First-principles data

Compound & Symmetry & System & Theory & Mean atomic volume [Å³/atom] & experiment \\
\hline
L12 CrPt3 & - & -1.5% biaxial strain parallel to (110) & CHGNet 0.3.0 (machine-learned potential) & 14.9 & unstrained CrPt3 (Pm-3m): volume 14.52 Å³/atom (diffraction) \\
C23H25NO4 & P-1 & - & r2SCAN+D3(BJ) & 9.2 & volume 9.66 Å³/atom (173 K, diffraction) \\
ZnCoAl4O8 & F-43m & - & r2SCAN+rVV10 & 9.4 & - \\
ScGaN2 & P3m1 & - & DFT-PBEsol & 12.8 & - \\
carbon diselenide & Cmce & under 0.5 GPa & HSE06+D3 & 29.8 & - \\
C7H13Cl2N & P2_12_12_1 & under 1 GPa & rVV10 & 8.6 & C7H13Cl2N (P212121) at ambient pressure: volume 9.96 Å³/atom (293 K, diffraction) \\
Sr2ZnGeN & P2_1/m & - & DFT-HSE06 & 23.5 & - \\
AgPd5 & C2/m & - & DFT-r2SCAN & 15.3 & - \\
Hf2ZrCo4Ge2Si2 & Immm & - & DFT-r2SCAN & 14.1 & - \\
Al5Sc3 & Cmmm & - & DFT-PBEsol & 18.1 & - \\
anatase titanium dioxide & I4_1/amd & -1.5% [100] uniaxial strain & DFT-PBEsol & 11.4 & unstrained TiO2 (I41/amd): volume 11.36 Å³/atom (diffraction) \\
Ag2UF8 & I4/mmm & - & DFT-HSE06 & 17.3 & - \\
Ga2Al4P5As & Cm & +3% biaxial strain parallel to (001) & PET-OMAD-S+D3(BJ) (machine-learned potential) & 20.9 & - \\
PbSn2HgSe4 & P2/m & - & PET-OMat-S (machine-learned potential) & 27.6 & - \\
CoIrAgAl3 & I4/mmm & - & DFT-PBEsol & 13.7 & - \\
Cd5PbS3Se3 & P3m1 & - & rev-vdW-DF2 & 29.5 & - \\